Calculated properties

With HSE06 hybrid DFT, we obtain for Ca2SnO4 in Pbam a formation energy of -2.5 eV atom⁻¹. Calculations on GaAl2N3 in Cm with HSE06 hybrid DFT yield a calculated minimum direct band gap of 4.72 eV. In experiments on GaAl2N3 (alloy, P63mc), the band gap is 4.87 eV (film, optical transmittance and reflectance). Calculations on SrGd2BeO5 in Pnma with HSE06 hybrid DFT yield a calculated minimum direct band gap of 4.75 eV. Calculations on Ag16InB15Se32 in I-4 with r2SCANh yield a formation energy of -0.2 eV atom⁻¹.